compound & symmetry & experimental value & theory & atomic volume [Å^3/atom] \\
\hline
orthorhombic VO$_2$ & #61 & VO2 (P21/c): volume = 9.79 Å³/atom (diffraction) & r2SCAN+U & 10.3 \\
orthorhombic Na$_2$CdS$_2$ & #60 & - & r2SCAN & 23.8 \\
monoclinic CuSe$_2$O$_5$ & #15 & volume = 13.97 Å³/atom (292 K, diffraction) & r2SCAN+rVV10 & 13.5 \\
Ta2NbBr2Cl5 & C2/m & - & r2SCAN+rVV10 & 23.6 \\
rhombohedral PbI$_2$ & #148 & PbI2 (R-3m): volume = 41.84 Å³/atom (diffraction) & r2SCAN+rVV10 & 43.9 \\
orthorhombic RbNiPdF$_5$ & #38 & - & r2SCAN+U & 14.1 \\
monoclinic LiMgF$_3$ & #12 & - & r2SCAN0 & 10.3 \\
orthorhombic NaMn$_2$CuAs$_2$ & #59 & - & r2SCAN & 18.9 \\
tetragonal LiCrVF$_6$ & #102 & - & r2SCAN+U & 11.1 \\
triclinic SbBr$_4$Cl & #2 & - & r2SCAN+D4 & 31.7 \\
YUO4 & Fddd & - & PBE & 13.0 \\
triclinic Tl$_4$InTe$_3$ & #1 & - & PBEsol & 30.3 \\